DFT results

According to PBEsol, CrB-type calcium monosilicide (uniaxial strain ε = -3% along [100]) (remark: without LO-TO splitting) has a highest phonon wavenumber at q = 0 (without LO–TO splitting) of 380 cm^-1. Experiment gives CaSi (Cmcm) a highest zone-centre phonon of 355.9 cm⁻¹ (film, micro-Raman at room temperature).

At the HISS level, HfAlC₂ (P4/mmm) (+2.4% strain along the [001] axis, no transverse cell relaxation) (remark: without LO-TO splitting) shows a highest phonon wavenumber at q = 0 (without LO–TO splitting) of 625 cm^-1.

According to HSE06, Mg2LaHgP3 (P63/mmc) (remark: without LO-TO splitting) has a highest phonon wavenumber at q = 0 (without LO–TO splitting) of 396 cm^-1.

At the r²SCAN+D3(BJ) level, Bi₂Sb₂S₃Te₃ (R-3m) (remark: without LO-TO splitting) shows a highest phonon wavenumber at q = 0 (without LO–TO splitting) of 243 cm^-1.

At the r2SCAN level, Sr₄SnTe₅ (I4/mmm) (uniaxial strain ε = +0.75% along [001]) (remark: without LO-TO splitting) shows a highest phonon wavenumber at q = 0 (without LO–TO splitting) of 137 cm^-1.

According to r²SCAN+D3(BJ), BaYSe₂F (P4/mmm) (remark: without LO-TO splitting) has a highest phonon wavenumber at q = 0 (without LO–TO splitting) of 439 cm^-1.

At the r2SCAN level, Ba₃SiO (Imma) (at 6 GPa) (remark: without LO-TO splitting) shows a highest phonon wavenumber at q = 0 (without LO–TO splitting) of 367 cm^-1.

At the PBEsol level, Mg2SiO4 (I-42d) (at 1.5 GPa) (remark: without LO-TO splitting) shows a highest phonon wavenumber at q = 0 (without LO–TO splitting) of 939 cm^-1. Experiment gives Mg2SiO4 (Fd-3m) at ambient pressure a highest zone-centre phonon of 834 cm⁻¹ (Raman).